Simulation summary

With r2SCAN meta-GGA, we obtain for Cd4S3Se (No. 139) a unit cell dimension a of 5.517 Å, a c-axis lattice parameter of 11.02 Å, a volumetric mass density of 6.189 g/cm³, a mean nearest-neighbour distance of 2.727 Å, a smallest first-neighbour distance of cadmium of 2.682 Å and a longest Cd–X distance (X = first-shell neighbor) of 2.826 Å.

With r2SCAN meta-GGA, we obtain for ScCu5 (F-43m) a unit cell dimension a of 6.814 Å, a volumetric mass density of 7.613 g/cm³ and a mean nearest-neighbour distance of 2.539 Å.

Calculations on Pb5Se4Te (No. 139) with r2SCAN meta-GGA yield a unit cell dimension a of 4.427 Å, a c-axis lattice parameter of 31.24 Å, a volumetric mass density of 8.024 g/cm³ and a mean nearest-neighbour distance of 3.080 Å.

Calculations on AlNi2Sc (No. 194) with r2SCAN meta-GGA yield a unit cell dimension a of 4.058 Å, a c-axis lattice parameter of 8.063 Å, a volumetric mass density of 5.469 g/cm³ and a mean nearest-neighbour distance of 2.492 Å.

Calculations on CuIrZr (No. 63) with r2SCAN meta-GGA yield a unit cell dimension a of 4.185 Å, a lattice parameter b of 9.192 Å, a c-axis lattice parameter of 5.103 Å, a volumetric mass density of 11.74 g/cm³ and a mean nearest-neighbour distance of 2.629 Å.

With DFT (PBEsol), we obtain for CaTaVO6 (Cm) (remark: doubtful) a unit cell dimension a of 10.74 Å and a conventional unit-cell parameter β of 100.9 degrees.

Calculations on Ti2TaIr (P42/mmc) with r2SCAN meta-GGA yield a unit cell dimension a of 5.018 Å, a c-axis lattice parameter of 5.105 Å, a volumetric mass density of 12.11 g/cm³ and a mean nearest-neighbour distance of 2.591 Å.

With r2SCAN meta-GGA, we obtain for MnCo2Ge (Fm-3m) a unit cell dimension a of 5.685 Å, a volumetric mass density of 8.871 g/cm³, a mean nearest-neighbour distance of 2.462 Å, a smallest first-neighbour distance of manganese of 2.462 Å and a longest Mn–X distance (X = first-shell neighbor) of 2.462 Å. Measurements on MnCo2Ge (Fm-3m) find a = 5.749 Å.

With HSE06 hybrid DFT, we obtain for ZnCoSr2O2Se2 (No. 156) (-0.5% axial strain in the [11-20] direction) (remark: not the ground state) a unit cell dimension a of 4.028 Å, a c-axis lattice parameter of 11.80 Å, a volumetric mass density of 4.919 g/cm³, a mean nearest-neighbour distance of 2.169 Å, a smallest first-neighbour distance of selenium of 2.488 Å and a longest Se–X distance (X = first-shell neighbor) of 2.517 Å.

Calculations on cesium iodate (CsIO3) (No. 160) with r2SCAN meta-GGA yield a unit cell dimension a of 6.632 Å, a c-axis lattice parameter of 8.116 Å, a volumetric mass density of 4.960 g/cm³ and a mean nearest-neighbour distance of 2.096 Å. In experiments on it, a = 6.605 Å. In experiments on CsIO3 (monoclinic), the density is 4.85 g/cm³.

With r2SCAN meta-GGA, we obtain for BiZr2NaTe2 (No. 166) (pressurized to 1.5 GPa) a unit cell dimension a of 4.177 Å, a c-axis lattice parameter of 32.52 Å, a volumetric mass density of 6.788 g/cm³, a mean nearest-neighbour distance of 2.977 Å, a smallest first-neighbour distance of sodium of 3.157 Å and a longest Na–X distance (X = first-shell neighbor) of 3.157 Å.

With HSE06 hybrid DFT, we obtain for Al3In2As5 (No. 119) a unit cell dimension a of 4.132 Å, a c-axis lattice parameter of 29.28 Å, a volumetric mass density of 4.553 g/cm³, a mean nearest-neighbour distance of 2.504 Å, a smallest first-neighbour distance of arsenic of 2.474 Å and a longest As–X distance (X = first-shell neighbor) of 2.617 Å.

Calculations on FeLaF6 (No. 225) with HSE06 hybrid DFT yield a unit cell dimension a of 8.533 Å, a volumetric mass density of 3.301 g/cm³, a mean nearest-neighbour distance of 1.985 Å, a smallest first-neighbour distance of iron of 1.936 Å and a longest Fe–X distance (X = first-shell neighbor) of 1.936 Å.

Calculations on Pd2Si (P-62m) with r2SCAN meta-GGA yield a unit cell dimension a of 6.475 Å, a c-axis lattice parameter of 3.496 Å, a volumetric mass density of 9.455 g/cm³ and a mean nearest-neighbour distance of 2.461 Å. In the lab, it shows a = 6.48, c = 3.42 Å (C22) and a density of 9.46 g/cm³ (hexagonal, large cell).

With r2SCAN meta-GGA, we obtain for SnGeSi (No. 12) (biaxial ε_∥ = -2.4%, (100) plane) a unit cell dimension a of 13.84 Å, a lattice parameter b of 4.046 Å, a c-axis lattice parameter of 5.770 Å, a volumetric mass density of 4.943 g/cm³, a mean nearest-neighbour distance of 2.452 Å and a smallest first-neighbour distance of tin of 2.579 Å.

With r²SCAN+rVV10, we obtain for RuAg2Br6 (No. 148) a unit cell dimension a of 6.834 Å, a c-axis lattice parameter of 17.34 Å, a volumetric mass density of 5.657 g/cm³ and a mean nearest-neighbour distance of 2.559 Å.

With r2SCAN meta-GGA, we obtain for WLuSr2O6 (No. 12) a unit cell dimension a of 9.938 Å, a lattice parameter b of 5.764 Å, a c-axis lattice parameter of 5.809 Å, a volumetric mass density of 7.701 g/cm³, a mean nearest-neighbour distance of 2.099 Å and a conventional unit-cell parameter β of 125.3 degrees.

With r2SCAN meta-GGA, we obtain for full-Heusler AlFe2Ta (pressurized to 4 GPa) a unit cell dimension a of 5.835 Å, a volumetric mass density of 10.69 g/cm³, a mean nearest-neighbour distance of 2.527 Å, a smallest first-neighbour distance of iron of 2.527 Å, a longest Fe–X distance (X = first-shell neighbor) of 2.527 Å and a volumetric strain of -1.599 %.

With r2SCAN meta-GGA, we obtain for CuAgSrSi2 (No. 119) a unit cell dimension a of 4.295 Å, a c-axis lattice parameter of 10.18 Å, a volumetric mass density of 5.577 g/cm³ and a mean nearest-neighbour distance of 2.620 Å.

Calculations on Ca3InO (Pm-3m) with r2SCAN meta-GGA yield a unit cell dimension a of 4.862 Å, a volumetric mass density of 3.627 g/cm³, a mean nearest-neighbour distance of 2.633 Å, a smallest first-neighbour distance of indium of 3.438 Å and a longest In–X distance (X = first-shell neighbor) of 3.438 Å.

With r2SCAN meta-GGA, we obtain for In5NP4 (No. 160) (+1.5% axial strain in the [0001] direction) a unit cell dimension a of 4.041 Å, a c-axis lattice parameter of 50.51 Å, a volumetric mass density of 4.966 g/cm³, a mean nearest-neighbour distance of 2.441 Å, a smallest first-neighbour distance of indium of 2.180 Å and a longest In–X distance (X = first-shell neighbor) of 2.576 Å.

With r2SCAN meta-GGA, we obtain for BaMg2Cu2 (I4/mmm) a unit cell dimension a of 4.401 Å, a c-axis lattice parameter of 12.18 Å, a volumetric mass density of 4.408 g/cm³, a mean nearest-neighbour distance of 2.845 Å, a smallest first-neighbour distance of barium of 3.377 Å and a longest Ba–X distance (X = first-shell neighbor) of 3.756 Å.

Calculations on NaCdPO4 (I-4) with r2SCAN meta-GGA yield a unit cell dimension a of 5.319 Å, a c-axis lattice parameter of 7.623 Å, a volumetric mass density of 3.548 g/cm³ and a mean nearest-neighbour distance of 1.741 Å.

With r2SCAN meta-GGA, we obtain for Hg4MgSeTe4 (No. 44) (pressurized to 4 GPa) a unit cell dimension a of 4.497 Å, a lattice parameter b of 4.487 Å, a c-axis lattice parameter of 30.81 Å, a volumetric mass density of 7.566 g/cm³, a mean nearest-neighbour distance of 2.700 Å and a smallest first-neighbour distance of mercury of 2.660 Å.